Simulation summary

rock-salt cesium fluoride; r2SCAN+rVV10; volume 26.3 Å³/atom; vs experiment: volume 27.11 Å³/atom (diffraction)
rhombohedral KPtCd₄As₂ (R3̄m, #166); r2SCAN meta-GGA; volume 25.5 Å³/atom
tetragonal Cs₃CdH₅ (I4/mcm, #140); r2SCAN+rVV10; volume 23.7 Å³/atom
Sr3As2O2Te4 (C2); r2SCAN+rVV10; volume 27.1 Å³/atom
Sm2MoSiO8 (I-4); r2SCAN meta-GGA; volume 12.2 Å³/atom
orthorhombic CsCu₂I₃ (Cmcm, #63); r2SCAN+rVV10; volume 33.9 Å³/atom; vs experiment: volume 34.94 Å³/atom (diffraction)
RbSb2F7 (P21/m); r2SCAN meta-GGA; volume 18.9 Å³/atom; vs experiment: RbSb2F7 (P21/c): volume 18.00 Å³/atom (diffraction)
tetragonal LiV₃Au₂H₄ (P4/mmm, #123); DFT (PBEsol); volume 9.5 Å³/atom
tetragonal BaCdInH (P4/nmm, #129); rev-vdW-DF2; volume 25.1 Å³/atom
PdZr2Se2S2 (Pm); r2SCAN meta-GGA; volume 22.1 Å³/atom
orthorhombic Pb₂MgO₅ (Cmcm, #63); HSE06 hybrid DFT; volume 14.3 Å³/atom
GeTe (P63mc); HSE06+D3; volume 34.5 Å³/atom; vs experiment: GeTe (Fm-3m): volume 26.81 Å³/atom (diffraction)